Simulation summary

r2SCANh predicts that YSc5InN7 (R3m) has a calculated maximum gap around the Fermi energy of 1.282 eV and a calculated energy separation between the highest filled and lowest empty states of 1.282 eV. HSE06 predicts that a substitutional platinum impurity at the hafnium site in Th3P4-type Hf$_{3}$N$_{4}$ (1 in every 12 substituted) has a calculated maximum gap around the Fermi energy of 1.452 eV and a calculated energy separation between the highest filled and lowest empty states of 1.452 eV. Measurements on undoped Hf3N4 (cubic (c-Hf3N4), I-43d) find a band gap of 1.8 eV. mBJ predicts that α-AgGaO2 (R-3m) has a calculated maximum gap around the Fermi energy of 1.707 eV and a calculated energy separation between the highest filled and lowest empty states of 1.707 eV. Experimentally, it has a band gap of 2.38 eV (α, delafossite). HSE06 predicts that orthorhombic AgCrTiS$_{4}$ (I2$_{1}$2$_{1}$2$_{1}$, no. 24) has a calculated maximum gap around the Fermi energy of 0.602 eV, a calculated energy separation between the highest filled and lowest empty states of 0.602 eV and a largest atomic spin magnetic moment of 2.917 μ_B. HSE12s gives Cu substituting for Zn (next to 4 S) in CdZnSSe (P-4m2) (1 in 8) (remark: doubtful) a calculated maximum gap around the Fermi energy of 1.298 eV. Experimentally, Cd0.5Zn0.5S0.5Se0.5 (wurtzite, P63mc) has a band gap of 2.45 eV (film, 300 K, optical transmission). r2SCAN+rVV10 gives Cu substituting for In in wolframite-type InVO4 (P2/c) (1 in 4) (remark: doubtful) a calculated maximum gap around the Fermi energy of 0.868 eV. HSE06 gives a neutral vacant antimony site (next to 2 Al and 2 Ga) in monoclinic Ga$_{2}$AlSb$_{3}$ (Cm, no. 8) (36-atom simulation cell) a calculated maximum gap around the Fermi energy of 0.416 eV and a calculated energy separation between the highest filled and lowest empty states of 0.000 eV. r2SCAN predicts that a substitutional magnesium impurity at the cadmium site in stannite-type Cu$_{2}$CdGeTe$_{4}$ (1 in every 4 substituted) has a calculated maximum gap around the Fermi energy of 0.411 eV and a calculated energy separation between the highest filled and lowest empty states of 0.165 eV. rMS-RPBEl gives a neutral phosphorus antisite on the arsenic site (next to 3 Ga and 1 In) in monoclinic ordered In$_{0.6}$Ga$_{0.4}$P$_{0.4}$As$_{0.6}$ (Cm, no. 8) (30-atom simulation cell) a calculated maximum gap around the Fermi energy of 0.453 eV and a calculated energy separation between the highest filled and lowest empty states of 0.453 eV. DD-RSH-CAM predicts that a substitutional cobalt impurity at the iron site in trigonal ordered K$_{1.5}$Na$_{0.5}$FeO$_{4}$ (P$\bar{3}$m1, no. 164) (1 in every 6 substituted) (remark: doubtful: the run may have ended in a false, metastable or unconverged electronic or spin state) has a calculated maximum gap around the Fermi energy of 2.383 eV, a calculated energy separation between the highest filled and lowest empty states of 0.000 eV and a net μ$_{spin}$ per cell of 11 μ_B. r2SCAN predicts that a neutral Mg-on-Zn antisite (site 5 of 5) in MgZn5S2Se4 (Cm) (24-atom cell) has a calculated maximum gap around the Fermi energy of 2.253 eV and a calculated energy separation between the highest filled and lowest empty states of 2.253 eV. B1WC gives a neutral Se vacancy (site 4 of 4) in Ga3AlSe4 (P63mc) (48-atom cell) a calculated maximum gap around the Fermi energy of 1.177 eV and a calculated energy separation between the highest filled and lowest empty states of 1.177 eV. r2SCAN gives orthorhombic Mg$_{2}$WO$_{5}$ (Cmcm, no. 63) a calculated maximum gap around the Fermi energy of 2.850 eV and a calculated energy separation between the highest filled and lowest empty states of 2.850 eV. HSEsol gives a neutral selenium antisite on the tellurium site (site 5 of 5) in a sheet of In$_{2}$Ga$_{4}$Te$_{5}$Se (36-atom simulation cell) a calculated maximum gap around the Fermi energy of 2.099 eV and a calculated energy separation between the highest filled and lowest empty states of 2.099 eV. RS-DDH predicts that a substitutional chromium impurity at the aluminum site in β-Al$_{2}$TiO$_{5}$ (8.33% Cr substitution) has a calculated maximum gap around the Fermi energy of 4.769 eV, a calculated energy separation between the highest filled and lowest empty states of 4.769 eV, a net μ$_{spin}$ per cell of 3 μ_B and a largest atomic spin magnetic moment of 2.534 μ_B. HISS predicts that rhombohedral KNa$_{2}$ScBr$_{6}$ (R3, no. 146) has a calculated maximum gap around the Fermi energy of 5.501 eV and a calculated energy separation between the highest filled and lowest empty states of 5.501 eV. LDA gives a sheet of ZrSe2I2 a calculated maximum gap around the Fermi energy of 1.266 eV and a calculated energy separation between the highest filled and lowest empty states of 1.266 eV. PBEsol gives Cd substituting for Al (site 1 of 2) in InGa3Al2P6 (Pmm2) (1 in 4) a calculated maximum gap around the Fermi energy of 1.111 eV and a calculated energy separation between the highest filled and lowest empty states of 0.000 eV. HSE06 predicts that a substitutional calcium impurity at the strontium site in triclinic SrP$_{4}$ (P$\bar{1}$, no. 2) (1 in every 6 substituted) has a calculated maximum gap around the Fermi energy of 0.946 eV and a calculated energy separation between the highest filled and lowest empty states of 0.946 eV. HSE06 predicts that a neutral vacant lead site (site 2 of 3) in monoclinic Pb$_{3}$CdSnS$_{5}$ (Cm, no. 8) (30-atom simulation cell) has a calculated maximum gap around the Fermi energy of 1.160 eV and a calculated energy separation between the highest filled and lowest empty states of 1.160 eV. HSE06 predicts that a neutral As-on-P antisite (site 2 of 4) in Ga2PAs (P1) (32-atom cell) has a calculated maximum gap around the Fermi energy of 1.992 eV and a calculated energy separation between the highest filled and lowest empty states of 1.992 eV. In the lab, undoped Ga2PAs (alloy, F-43m) shows a band gap of 2.0 eV (300 K). evGW0@PBEsol gives a neutral scandium antisite on the yttrium site (site 2 of 2) in monoclinic Y$_{3}$Sc$_{2}$InN$_{6}$ (P2/m, no. 10) (24-atom simulation cell) a calculated maximum gap around the Fermi energy of 1.333 eV and a calculated energy separation between the highest filled and lowest empty states of 1.333 eV. PBEsol predicts that a neutral fluorine interstitial in orthorhombic Ga$_{5}$AlN$_{6}$ (C222, no. 21) (24-atom simulation cell) has a calculated maximum gap around the Fermi energy of 2.100 eV and a calculated energy separation between the highest filled and lowest empty states of 0.000 eV. HSE06 gives a neutral copper interstitial in MgTlF$_{3}$ fluoroperovskite (40-atom simulation cell) a calculated maximum gap around the Fermi energy of 2.501 eV and a calculated energy separation between the highest filled and lowest empty states of 0.000 eV. r2SCAN gives monoclinic Pb$_{5}$Cd$_{2}$Se$_{2}$Te$_{5}$ (Cm, no. 8) a calculated maximum gap around the Fermi energy of 0.436 eV and a calculated energy separation between the highest filled and lowest empty states of 0.436 eV. HSE06 predicts that 1T-PtS$_{2}$ (P$\bar{3}$m1, no. 164) has a calculated maximum gap around the Fermi energy of 0.972 eV and a calculated energy separation between the highest filled and lowest empty states of 0.972 eV. In the lab, PtS2 (P-3m1) shows a band gap of 0.95 eV (layer-type structure). HSE06 predicts that a substitutional palladium impurity at the rhodium site in orthorhombic AgRhF$_{4}$ (Cmmm, no. 65) (25% Pd substitution) (remark: doubtful) has a calculated maximum gap around the Fermi energy of 1.022 eV. evGW0@r2SCAN predicts that a substitutional iodine impurity at the chlorine site (site 2 of 3) in orthorhombic Cs$_{5}$Nb$_{2}$S$_{4}$Cl$_{9}$ (Immm, no. 71) (1 in every 18 substituted) has a calculated maximum gap around the Fermi energy of 3.882 eV and a calculated energy separation between the highest filled and lowest empty states of 3.882 eV. HSE06 gives a substitutional gallium impurity at the boron site (site 2 of 2) in orthorhombic Al$_{2}$B$_{3}$N$_{5}$ (Imm2, no. 44) (1 in every 15 substituted) a calculated maximum gap around the Fermi energy of 4.509 eV and a calculated energy separation between the highest filled and lowest empty states of 4.509 eV. HSE06 predicts that Sc3In2Ga2N7 (R3m) has a calculated maximum gap around the Fermi energy of 2.867 eV and a calculated energy separation between the highest filled and lowest empty states of 2.867 eV. r2SCAN gives a substitutional tin impurity at the zirconium site (8-fold site) in tetragonal Zr$_{3}$GeO$_{8}$ (I$\bar{4}$2m, no. 121) (1 in every 6 substituted) a calculated maximum gap around the Fermi energy of 3.794 eV and a calculated energy separation between the highest filled and lowest empty states of 3.794 eV. HSE06 gives a substitutional nickel impurity at the silver site (site 2 of 2) in tetragonal Ag$_{2}$GaBO$_{4}$ (I$\bar{4}$, no. 82) (25% Ni substitution) (remark: doubtful) a calculated maximum gap around the Fermi energy of 1.002 eV.